Computed values

EDIP (force field) gives silicon-XII (at 5 GPa) a cell volume per atom of 18 A^3/atom. When Si (Fd-3m) at ambient pressure is measured, the volume is 20.02 Å³/atom (298 K, diffraction).
r2SCAN predicts that HfGeO4 (space group P-4m2) has a cell volume per atom of 10 A^3/atom. Experiment gives HfGeO4 (I41/a) a volume of 10.34 Å³/atom (diffraction).
MACE-MPA-0 (machine-learned potential) gives Sc2InN3 (space group Immm) a cell volume per atom of 12 A^3/atom.
PBE+D3(BJ) gives V2Sn3S8Se2 (space group P3m1) (+1.5% biaxial strain in the (0001) plane) a cell volume per atom of 21 A^3/atom.
PBE predicts that ordered LiFeP0.5As0.5 (space group P4mm) (spins ferromagnetic) has a cell volume per atom of 14 A^3/atom.
PBEsol predicts that Ga2AlBN4 (space group Cm) has a cell volume per atom of 10 A^3/atom.
PBEsol predicts that MoSb2 (space group Pnnm) has a cell volume per atom of 23 A^3/atom.
PET-OMat-S (machine-learned potential) predicts that SmLa (space group R-3m) (+1.5% uniaxial strain along [1-100]) has a cell volume per atom of 36 A^3/atom.
CHGNet 0.3.0 (machine-learned potential) gives beta-tin(IV) nitride a cell volume per atom of 17 A^3/atom.
PBE predicts that Li2TaNbO6 (space group R3) has a cell volume per atom of 11 A^3/atom.
PBE predicts that CoAuAs2S2 (space group P2_1) (-3% biaxial strain in the (010) plane) has a cell volume per atom of 17 A^3/atom.
PET-MAD-S 1.6 (machine-learned potential) gives GeSiO4 (space group Cc) (-1% biaxial strain in the (100) plane) a cell volume per atom of 14 A^3/atom.
LDA predicts that Ti (space group Im-3m) has a cell volume per atom of 16 A^3/atom. Measurements on it find a volume of 17.68 Å³/atom (298 K, diffraction).
PBE predicts that TbFeB2C2 (space group I4/mmm) has a cell volume per atom of 10 A^3/atom.
r2SCAN gives ordered SnZr0.5Ti0.5O3 (space group Amm2) a cell volume per atom of 14 A^3/atom.
r2SCAN predicts that Ti3Co3GeSi2 (space group P-62m) has a cell volume per atom of 13 A^3/atom.
PET-OMat-S (machine-learned potential) gives ordered IrNiGe0.5Si0.5 (space group P3m1) a cell volume per atom of 13 A^3/atom.
PET-OMat-S+D3(BJ) (machine-learned potential) gives Cd4S3Se (space group R3m) a cell volume per atom of 26 A^3/atom.
MACE-MPA-0 (machine-learned potential) predicts that Ge2Bi2SeSTe3 (space group Cm) (at 4 GPa) has a cell volume per atom of 28 A^3/atom.
PBEsol predicts that ordered Cu2Cd0.5Mg0.5SnS4 (space group P-42m) has a cell volume per atom of 20 A^3/atom.
r2SCAN gives rock-salt indium monoselenide a cell volume per atom of 25 A^3/atom.
MACE-MPA-0 (machine-learned potential) gives Ta3W2C5 (space group Immm) (-1% biaxial strain in the (001) plane) a cell volume per atom of 11 A^3/atom.
PBEsol gives ordered Na0.5Li0.5BiO3 (space group R3) a cell volume per atom of 13 A^3/atom.
r2SCAN+D3(BJ) predicts that SnMoO5 (space group Amm2) has a cell volume per atom of 14 A^3/atom.
PBE+U gives CaNi3Pt4O12 (space group Im-3) a cell volume per atom of 11 A^3/atom.
PBEsol predicts that ordered Ga1.5Al0.5O3 (space group R3) (+3.6% uniaxial strain along [11-20]) has a cell volume per atom of 10 A^3/atom.
GFN1-xTB (tight binding) predicts that Si3Ge2Sn (space group Imm2) has a cell volume per atom of 24 A^3/atom.
LDA gives cubic BZO a cell volume per atom of 14 A^3/atom. In the lab, BaZrO3 (Pm-3m) shows a volume of 14.73 Å³/atom (diffraction).
PET-OMat-S (machine-learned potential) gives cubic Hf3N4 (space group I-43d) a cell volume per atom of 11 A^3/atom. In experiments on Hf3N4 (I-43d), the volume is 10.75 Å³/atom (diffraction).
PBE predicts that WMo2AlN4 (space group Cm) (+0.75% biaxial strain in the (001) plane) has a cell volume per atom of 13 A^3/atom.
MACE-MPA-0 (machine-learned potential) gives ordered BaZr0.5Ti0.5O3 (space group P4/mmm) (+2.4% biaxial strain in the (001) plane) a cell volume per atom of 15 A^3/atom.
SevenNet-l3i5 (machine-learned potential) gives BaTi2HfO6 (space group R32) a cell volume per atom of 12 A^3/atom.